Within PBE, PbCrS2Cl (space group Pnma, orthorhombic) is found to have a formation energy of -0.73 eV/atom.
gallium arsenide was studied in r2SCAN, where its volume equals 22.7 Å³/atom. In the lab, it shows a volume of 22.59 Å³/atom (diffraction).